zinc-blende AlSb; PBE; mean atomic volume 30 Å^3/atom [observed: volume = 28.86 Å³/atom (diffraction)]
Li$_3$Cr$_3$TiO$_8$ (C2/m); r2SCAN; max. atomic spin moment m$_s$ 2.850 Bohr magnetons
NbSSe (P6$_3$mc), at a pressure of 1 GPa; LDA; density of states within about 0.2 eV of the Fermi energy 0.957 states/eV per atom
InGa$_6$AlN$_8$ (Pm), -0.5% (010) biaxial strain; r2SCAN; theoretical E$_g$ (direct) 1.983 eV
GaInO3 (R-3); HSE06@PBE; theoretical band gap 3.3 eV [observed: GaInO3 (β-Ga2O3 type, C2/m): band gap = 3.3 eV (approximate)]
CsCl-type BeNi, -0.8% (001) biaxial strain; PET-MAD-S 1.6 (machine-learned potential) (remark: without LO-TO splitting); highest optical phonon frequency at Γ 504 cm^-1
SrNi2As2 (I4/mmm), +2% biaxial strain in the (001) plane; PET-MAD-S 1.6 (machine-learned potential); strain energy per atom 5.383 meV atom⁻¹; mean biaxial stress (tension positive) 2.301 GPa
Sn3Si3C2 (P3m1), on the lattice of Ge3Si3C2; MS2; density of states within about 0.2 eV of the Fermi energy 0.399 states/eV per atom
HfZrGe2O8 (I-4), +2% biaxial strain in the (001) plane; PBE (remark: doubtful); harmonic average of the effective mass of holes over crystal directions 0.934 m₀; strain energy per atom 11.01 meV atom⁻¹
MgAuGa (P$\bar{6}$2m), -2% (11$\bar{2}$0) biaxial strain; PBEsol; theoretical band gap 0.0 eV
WN (P6$_3$mc); PBEsol; elastic constant C$_{13}$ 260.3 GPa; elastic constant C$_{33}$ 696.2 GPa; elastic constant C$_{44}$ 59.01 GPa; Poisson's ratio (Hill) 0.394; longitudinal sound velocity v$_l$ (polycrystalline) 5.451 km/s; transverse wave speed c$_T$ in a polycrystalline solid 2.284 km/s
Cs$_2$LiGaH$_4$F$_2$ (C2/m), uniaxially strained by +2% along [001]; PBEsol; strain energy per atom 1.086 meV atom⁻¹; uniaxial stress (tension positive) 1.062 GPa
HfTi$_3$O$_8$ (C2/m); PBEsol (remark: doubtful); conduction-band effective mass 0.95 m₀
MgCd$_2$O$_3$ (Cmc2$_1$); PBEsol; density 5.628 g cm⁻³; mean nearest-neighbour (NN) spacing 2.044 Å; cell length a 10.54 Å; b 6.077 Å; lattice constant c 5.476 Å; average nearest-neighbor distance at the 4-coordinate Cd site 2.204 Å
ZnSn$_5$O$_6$ (P4mm); PBE+D3(BJ); density 6.040 g cm⁻³; mean nearest-neighbour (NN) spacing 2.185 Å; cell length a 3.862 Å; lattice constant c 13.91 Å; average nearest-neighbor distance at the 4-coordinate Zn site 2.004 Å
BiInS$_3$ (R3c); PBE0@PBE; theoretical E$_g$ (direct) 2.461 eV [observed: BiInS3 (Pnma): band gap = 1.3 eV (film, 500 nm, optical absorption)]